r2SCAN gives ordered Hf0.5Ti0.5N (space group #166) an a of 3.120 Å, a unit-cell edge length c of 15.10 Å, a ρ of 9.954 g cm⁻³, an average distance from each atom to its closest neighbor of 2.186 Å and a shortest interatomic distance d_min of 2.175 Å.
r2SCAN gives a fluorine dopant on an oxygen site in Rb2HgO2 (space group #139) (1 in every 18 substituted) an a of 4.121 Å, a unit-cell edge length c of 14.41 Å, a mean separation between the doped site and its nearest neighbour (NN) of 2.605 Å and a relative change in volume per atom of 0.440 %.
r2SCAN gives a calcium dopant on a barium site in Ba6IrPt2 (space group #148) (1 in every 24 substituted) an a of 7.825 Å, a unit-cell edge length c of 22.31 Å, an average bond length at the dopant site (3 nearest neighbors) of 2.927 Å and a relative change in volume per atom of -1.368 %.
r2SCAN predicts that SrAu3Ga (space group #129) has an a of 6.426 Å, a unit-cell edge length c of 5.396 Å, a ρ of 11.15 g cm⁻³, an average distance from each atom to its closest neighbor of 2.686 Å and a mean nearest-neighbour distance of Au of 2.538 Å.
r2SCAN gives Mn2Rh9Ni (space group #123) (remark: doubtful) an a of 3.780 Å and a unit-cell edge length c of 11.36 Å.
HSE06 predicts that MgCd11Zn12S18Se6 (space group #8) has an a of 6.963 Å, a b of 12.06 Å and a unit-cell edge length c of 26.75 Å.
PBEsol gives FePt6Cu (space group #123) an a of 3.855 Å and a unit-cell edge length c of 7.663 Å.
r2SCAN gives a palladium dopant on a nickel site (site 1 of 2) in Ni3Al2 (space group #43) (1 in every 18 substituted) an a of 8.444 Å, a b of 11.98 Å, a unit-cell edge length c of 4.632 Å, an average bond length at the dopant site (12 nearest neighbors) of 2.617 Å and a relative change in volume per atom of 1.472 %.
r2SCAN gives O substituting for C in Mo2C (space group Pbcn) (1 in 8) an a of 4.736 Å, a b of 6.071 Å, a unit-cell edge length c of 5.203 Å, an average bond length at the dopant site (6 nearest neighbors) of 2.159 Å and a relative change in volume per atom of 0.133 %.
r2SCAN gives Zr substituting for Sc (site 2 of 3) in Sc5Si6 (space group P2/m) (1 in 20) an a of 3.704 Å, a b of 3.937 Å, a unit-cell edge length c of 13.51 Å, an average bond length at the dopant site (7 nearest neighbors) of 2.764 Å and a relative change in volume per atom of -0.121 %.
Experiment gives Fe2B (I4/mcm) a = 5.078 Å (CuAl2 type) and a density of 7.43 g/cm³. PBEsol gives tetragonal Fe2B (space group I4/mcm) an a of 5.008 Å, a unit-cell edge length c of 4.179 Å, a ρ of 7.762 g cm⁻³, an average distance from each atom to its closest neighbor of 2.124 Å and an average bond length from Fe to its 15 closest atoms of 2.465 Å.
When NaAlSe2 (I4/mcm) is measured, a = 7.76, c = 6.16 Å (diffraction cell quoted from ICSD 44704). HSE06 gives NaAlSe2 (space group #140) an a of 7.643 Å, a unit-cell edge length c of 6.335 Å, a ρ of 3.731 g cm⁻³, an average distance from each atom to its closest neighbor of 2.599 Å and a shortest interatomic distance d_min of 2.409 Å.
r2SCAN gives a tin dopant on a tantalum site in TaZnAl2 (space group #123) (1 in every 8 substituted) an a of 3.993 Å, a unit-cell edge length c of 3.919 Å, an average bond length at the dopant site (12 nearest neighbors) of 2.837 Å and a relative change in volume per atom of 2.494 %.
r2SCAN gives a palladium dopant on a nickel site (next to 2 Au and 10 Ni) in Ni8Au (space group #139) (12.5% Pd substitution) an a of 7.677 Å, a unit-cell edge length c of 3.635 Å, an average bond length at the dopant site (12 nearest neighbors) of 2.608 Å and a relative change in volume per atom of 4.954 %.
r2SCAN predicts that O substituting for N (site 3 of 4) in Hf6ZrN7 (space group C2/m) (1 in 21) has an a of 5.554 Å, a b of 3.205 Å, a unit-cell edge length c of 18.46 Å, an average bond length at the dopant site (6 nearest neighbors) of 2.361 Å and a relative change in volume per atom of 0.141 %.
In experiments on TeO2 (phase not stated), the density is 5.91 g/cm³ (one of two forms listed, form not named). HSE06 predicts that TeO2 (space group #43) has an a of 8.285 Å, a b of 10.36 Å, a unit-cell edge length c of 4.580 Å, a ρ of 5.394 g cm⁻³, an average distance from each atom to its closest neighbor of 1.871 Å and a shortest interatomic distance d_min of 1.871 Å.
PBEsol predicts that Cr5Te4Se4 (space group C2/m) has an a of 11.87 Å, a b of 7.485 Å and a unit-cell edge length c of 8.232 Å.
r2SCAN predicts that a tin dopant on an iron site (4-fold site) in Fe3O4 (space group #141) (1 in every 12 substituted) has an a of 6.010 Å, a unit-cell edge length c of 8.490 Å, an average bond length at the dopant site (4 nearest neighbors) of 1.977 Å and a relative change in volume per atom of 1.622 %.
r²SCAN+D3(BJ) gives a phosphorus dopant on a sulfur site (site 1 of 6) in TaW2S6 (space group #8) (1 in every 30 substituted) an a of 12.25 Å, a b of 3.231 Å, a unit-cell edge length c of 9.599 Å, an average bond length at the dopant site (3 nearest neighbors) of 2.413 Å and a relative change in volume per atom of -0.241 %.
PBEsol predicts that a sodium dopant on a strontium site in Sr2PtNiO6 (space group #148) (1 in every 6 substituted) has an a of 5.512 Å, a unit-cell edge length c of 12.98 Å, an average bond length at the dopant site (9 nearest neighbors) of 2.628 Å and a relative change in volume per atom of -1.527 %.
HSE06 gives Pb2CdSeTe2 (space group #156) an a of 4.421 Å, a unit-cell edge length c of 10.81 Å, a ρ of 7.815 g cm⁻³, an average distance from each atom to its closest neighbor of 3.076 Å and a shortest interatomic distance d_min of 2.956 Å.
PBEsol gives HfRhCoIn (space group I-4m2) an a of 4.460 Å and a unit-cell edge length c of 6.294 Å.
PBEsol gives HfPt8 (space group #12) an a of 9.254 Å, a b of 8.387 Å, a unit-cell edge length c of 3.943 Å, a ρ of 20.85 g cm⁻³, an average distance from each atom to its closest neighbor of 2.773 Å and an average bond length from Hf to its 12 closest atoms of 2.778 Å.
HSE06 predicts that NaAg2Cl3 (space group I4/mmm) has an a of 3.974 Å, a unit-cell edge length c of 16.83 Å, a ρ of 4.311 g cm⁻³, an average distance from each atom to its closest neighbor of 2.797 Å and a shortest interatomic distance d_min of 2.794 Å.